Computed values

1. In2SbAsSe3Te3, sheet: GGA-PBEsol enthalpy of formation -0.2 eV per atom
2. W2S3Se [P3m1], -1% biaxial strain in the (0001) plane: PBE+D3(BJ) static dielectric constant 12
3. EuSnN2 (europium tin nitride) [P3m1], -0.8% (0001) biaxial strain: MACE-MPA-0 (machine-learned potential) V/N 18 Å³/atom
4. Ti2MoPtSi4 (titanium molybdenum platinum silicide) [Pm], +2% (001) biaxial strain: r²SCAN V/N 15 Å³/atom
5. AsIn6P5 [Cm], uniaxial strain ε = +2% along [001]: HSE06@PBE calculated Eg (direct) 1.071 eV
6. C2Hf3N4Nb3 [C2/m]: AM05 calculated bandgap energy 0.0 eV
7. C2Hf3Mo3N4 [P3m1]: revPBE electronic density of states near the Fermi level (within about 0.4 eV) 0.400 states/eV per atom
8. ScNi4As2 (scandium nickel arsenide) [P42/mnm]: GGA-PBE enthalpy of formation -0.6 eV per atom
9. 2H-Se2W, +1% (0001) biaxial strain: PBE+D3(BJ) a-axis lattice constant 3.313 Å, cell parameter along the c axis 12.74 Å, mass density 9.370 g/cc, mean nearest-neighbour distance 2.542 Å, shortest Se–X distance (X in the first shell) 2.542 Å, maximum first-shell bond length around selenium 2.542 Å [lab value: unstrained Se2W (P63/mmc): density 9.32 g/cm³; unstrained Se2W (hexagonal, P63/mmc): a = 3.29, c = 12.95 Å]
10. CMoSi [I4mm]: PET-MAD-S 1.6 (machine-learned potential) (remark: doubtful: the cell is unstable against strain in DFT) elastic constant C44 58.00 GPa, polycrystalline Poisson's ratio ν (Hill average) 0.287, longitudinal wave speed cL in a polycrystal 7.683 km s⁻¹, transverse wave speed cT in a polycrystalline solid 4.202 km s⁻¹, elastic Debye temperature θD 603.1 K
11. ScInGa2Se6 [R3]: WC enthalpy of formation -0.8 eV per atom
12. Ti [Fm-3m]: GFN1-xTB (tight binding) V/N 18 Å³/atom [lab value: Ti (P63/mmc): volume 17.66 Å³/atom (diffraction)]
13. rocksalt CaS, uniaxial strain ε = +2% along [001]: GW (G0W0 from LDA) calculated Eg (direct) 5.109 eV [lab value: unstrained CaS (Fm-3m): smallest direct gap 5.3 eV]
14. Hg2SeTe [P3m1]: PET-OMat-S (machine-learned potential) V/N 34 Å³/atom
15. NaMo6Se8 (sodium molybdenum selenide) [R-3]: GGA-PBEsol electronic density of states near the Fermi level (within about 0.4 eV) 0.552 states/eV per atom
16. CSTl2V [P-6m2], spin-unpolarized: SCAN electronic density of states near the Fermi level (within about 0.4 eV) 0.600 states/eV per atom, energy relative to the solution obtained from ferromagnetic initial spins 358.0 meV per V atom
17. Mg2Si (magnesium silicide) [Fm-3m]: r2SCAN+D3(BJ) calculated Eg (direct) 2.486 eV [lab value: smallest direct gap 2.17 eV (roughly, at 77 K, by reflectivity)]
18. Be2CCaS [P3m1], +2.4% (0001) biaxial strain: GGA-PBE ε⊥ (normal to the (0001) plane) -0.955 %
19. Mn2IrCoGe2 (manganese iridium cobalt germanide) [P-6m2], +1% (0001) biaxial strain: GGA-PBEsol ε⊥ (normal to the (0001) plane) -0.532 %
20. CuO [Cmce]: rev-vdW-DF2 V/N 10 Å³/atom [lab value: CuO (C2/c): volume 10.11 Å³/atom (diffraction)]
21. O4PV [Cmmm], -2.4% (001) biaxial strain: GGA-PBEsol magnetic moment per atom 0.0 μB per atom
22. anatase TiO2 [I41/amd]: HSEsol calculated bandgap energy 3.5 eV [lab value: band gap 3.2 eV (anatase)]
23. PtSe2 (platinum selenide), two-dimensional (2D) nanosheet, +1% in-plane uniaxial strain perpendicular to the shortest lattice vector, other dimensions fixed: GGA-PBEsol (remark: doubtful) directionally averaged hole effective mass (harmonic mean) 0.683 m0
24. half-Heusler GePtTi, +0.8% (001) biaxial strain: GGA-PBEsol (remark: doubtful) average electron effective mass 0.53 m0
25. ilmenite-type GeMgO3 [R-3]: r²SCAN G_Hill 107.9 GPa, Young's modulus E in the Hill approximation 271.8 GPa, elastic constant C11 382.7 GPa, elastic constant C12 144.8 GPa, elastic constant C13 86.41 GPa
26. Li4CaN2 [I41/amd], -2.4% biaxial strain in the (001) plane: GGA-PBEsol calculated Eg (direct) 1.679 eV
27. Pb2ZrSnO6 (lead zirconium tin oxide) [Cm], +2.4% (001) biaxial strain: LAK average electron effective mass 0.37 m0
28. YPb3 [Pm-3m]: GGA-PBEsol (remark: doubtful: the k-mesh, or the interpolation on it, may be too coarse) electronic density of states near the Fermi level (within about 0.2 eV) 0.510 states/eV per atom, mean Fermi speed 6.109 10⁵ m/s
29. La2GaAlO6 (lanthanum gallium aluminum oxide) [P4/mmm], under 7.5 GPa pressure: GW (G0W0 from PBE) calculated bandgap energy 4.8 eV
30. CdPbSeTe [P-6m2]: TPSS electronic density of states near the Fermi level (within about 0.2 eV) 0.041 states/eV per atom
31. delta-NNb: revPBE (remark: doubtful) electronic density of states near the Fermi level (within about 0.2 eV) 0.459 states/eV per atom
32. HfZrO4 (hafnium zirconium oxide) [I-4m2]: LDA enthalpy of formation -3.8 eV per atom